Computed values

Compound, Space group, experimental value, Method, Cell volume per atom [A^3/atom]
BaNa2O6Si2, P2_1, volume = 14.02 Å³/atom (diffraction), r²SCAN, 14.1
ScPS4, P-1, -, r2SCAN+rVV10, 22.0
AlMn8, Fmmm, -, r²SCAN, 14.2
N2Sc3Si, P6_3/mmc, -, r²SCAN, 13.8
InScTe3, Cmc2_1, -, r²SCAN, 34.4
kesterite BeCu2S4Sn, -, -, r²SCAN, 18.4
V3P, P42/n, -, r²SCAN, 12.7
LiBC4N4, P-43m, -, HSE06, 16.7